Calculated properties

Compound & Method & Volume [Å³/atom] & expt. \\
\hline
rhodium & GGA-PBEsol & 13.5 & volume = 13.75 Å³/atom (diffraction) \\
lonsdaleite germanium & MS-PBEl & 23.2 & Ge (Fd-3m): volume = 22.63 Å³/atom (298 K, diffraction) \\